Q: What does HSE06 give for NbCoNiAl(110) surface (space group F-43m, #216) (8.3 Å thick film)?
A: The density of states within about 0.2 eV of the Fermi energy is 0.221 states/eV per atom, the degree of spin polarisation around EF is 81.23 % and the largest atomic spin magnetic moment is 1.753 μB.

Q: What does r2SCAN give for MgHf2Ni4Al(10-10) surface (space group P-3m1, #164) (3.6 Å thick film)?
A: The density of states within about 0.2 eV of the Fermi energy is 0.695 states/eV per atom.

Q: What does PBEsol give for the (10-10) surface of La3In2Ge (space group P-3m1) (14.0 Å film)?
A: The density of states within about 0.2 eV of the Fermi energy is 0.851 states/eV per atom.

Q: What does r2SCAN+SOC give for Pt4CuSn(100) surface (space group C2/m, #12) (8.8 Å thick film)?
A: The density of states within about 0.2 eV of the Fermi energy is 0.650 states/eV per atom.

Task: estimate the vdW-DF3-opt1 result for the (11-20) surface of HfZrSbAs (space group P-3m1) (9.7 Å film).
Answer: density of states within about 0.2 eV of the Fermi energy 0.525 states/eV per atom

Task: estimate the LDA result for Pt8Ag (space group P-31m).
Answer: density of states within about 0.2 eV of the Fermi energy 1.506 states/eV per atom

Task: estimate the HSE06 result for Ca5Pd4Ag(101) surface (space group P4/mmm, #123) (3.4 Å thick film) (remark: doubtful).
Answer: density of states within about 0.2 eV of the Fermi energy 0.472 states/eV per atom

Task: estimate the HSE12 result for HfAuIn(110) surface (space group I4/mmm, #139) (7.2 Å thick film).
Answer: density of states within about 0.2 eV of the Fermi energy 0.319 states/eV per atom

Q: What does rVV10 give for a sheet of PdCuBr6 (space group C2/m) (2 layers)?
A: The density of states within about 0.2 eV of the Fermi energy is 0.271 states/eV per atom, the degree of spin polarisation around EF is -2.85 % and the largest atomic spin magnetic moment is 0.397 μB.

Measurements on FePt3 (Pm-3m) find an ordered moment of 3.3 μB (for Fe, neutron diffraction).
Task: estimate the N12 result for FePt3 (space group I4/mmm, #139).
Answer: density of states within about 0.2 eV of the Fermi energy 1.095 states/eV per atom, mean carrier speed at the Fermi energy 2.749 10⁵ m/s, degree of spin polarisation around EF -21.99 % and largest atomic spin magnetic moment 2.993 μB

Q: What does HSE06 give for LaIrGeN (space group P4/nmm)?
A: The density of states within about 0.2 eV of the Fermi energy is 0.212 states/eV per atom.

Q: What does HSE06 give for Nb3MoRu2 (space group Cmmm, #65)?
A: The density of states within about 0.2 eV of the Fermi energy is 0.414 states/eV per atom.

Q: What does r2SCAN give for ordered Hf0.5Ti0.5Ni(11-20) surface (space group R-3m, #166) (8.3 Å thick film)?
A: The density of states within about 0.2 eV of the Fermi energy is 0.785 states/eV per atom.

Task: estimate the r2SCAN-L result for Ta2NbWRu2 (space group Cmmm).
Answer: density of states within about 0.2 eV of the Fermi energy 0.717 states/eV per atom

Task: estimate the r2SCAN result for D1a TiCu4(100) surface (5.8 Å thick film).
Answer: density of states within about 0.2 eV of the Fermi energy 0.814 states/eV per atom

Q: What does HSE06 give for Hf2TaSi2(100) surface (space group P4/mbm, #127) (16.9 Å thick film)?
A: The density of states within about 0.2 eV of the Fermi energy is 0.427 states/eV per atom.

Task: estimate the r2SCAN result for a (311) slab of auricupride (AuCu3) (6.7 Å thick film).
Answer: density of states within about 0.2 eV of the Fermi energy 0.273 states/eV per atom

Q: What does HISS give for Co3Al2Si (space group P4/mmm, #123)?
A: The density of states within about 0.2 eV of the Fermi energy is 0.242 states/eV per atom, the degree of spin polarisation around EF is -0.93 % and the largest atomic spin magnetic moment is 1.058 μB.

Task: estimate the r2SCAN result for Sc4Rh2NiGa(10-10) surface (space group R-3m, #166) (5.2 Å thick film).
Answer: density of states within about 0.2 eV of the Fermi energy 0.739 states/eV per atom

Task: estimate the r2SCAN result for L12 ZrAl3(111) surface (7.1 Å thick film).
Answer: density of states within about 0.2 eV of the Fermi energy 0.447 states/eV per atom

Q: What does PBEsol+D3(BJ) give for Au3Sb2(11-20) surface (space group P-3m1, #164) (9.9 Å thick film) (remark: doubtful)?
A: The density of states within about 0.2 eV of the Fermi energy is 0.421 states/eV per atom.

Task: estimate the r2SCAN+rVV10 result for NiPS(010) surface (space group P2_1/c, #14) (10.9 Å thick film).
Answer: density of states within about 0.2 eV of the Fermi energy 0.326 states/eV per atom

Task: estimate the r2SCAN result for ScHfRhCo(110) surface (space group F-43m, #216) (4.5 Å thick film).
Answer: density of states within about 0.2 eV of the Fermi energy 0.822 states/eV per atom, degree of spin polarisation around EF -34.35 % and largest atomic spin magnetic moment 1.292 μB

Task: estimate the TM result for HfTaSSe3 (space group Pm).
Answer: density of states within about 0.2 eV of the Fermi energy 0.355 states/eV per atom

Q: What does HISS give for Mo2CrRuN4(10-10) surface (space group P-3m1, #164) (4.9 Å thick film)?
A: The density of states within about 0.2 eV of the Fermi energy is 0.177 states/eV per atom.

Q: What does vdW-DF2 give for Ta4FeCo(100) surface (space group I422, #97) (6.0 Å thick film)?
A: The density of states within about 0.2 eV of the Fermi energy is 1.191 states/eV per atom.

Task: estimate the LDA result for NbTi2C3(11-20) surface (space group P-3m1, #164) (9.2 Å thick film).
Answer: density of states within about 0.2 eV of the Fermi energy 0.424 states/eV per atom

Task: estimate the PBEsol result for the (11-20) surface of MgLa2NbO6 (space group R-3) (8.6 Å film).
Answer: density of states within about 0.2 eV of the Fermi energy 0.319 states/eV per atom

Task: estimate the WC result for HfTa2C2(010) surface (space group Immm, #71) (4.3 Å thick film).
Answer: density of states within about 0.2 eV of the Fermi energy 0.624 states/eV per atom

Q: What does HISS give for ScCuIn(10-10) surface (space group P-62m, #189) (19.0 Å thick film) (remark: doubtful)?
A: The density of states within about 0.2 eV of the Fermi energy is 0.319 states/eV per atom.

Task: estimate the HISS result for ordered Mg0.5Zn0.5Sc(110) surface (space group P4/mmm, #123) (9.4 Å thick film).
Answer: density of states within about 0.2 eV of the Fermi energy 0.816 states/eV per atom

Task: estimate the HSE06 result for the (10-10) surface of MgLaAu4Zn2 (space group R-3m) (3.9 Å film).
Answer: density of states within about 0.2 eV of the Fermi energy 0.379 states/eV per atom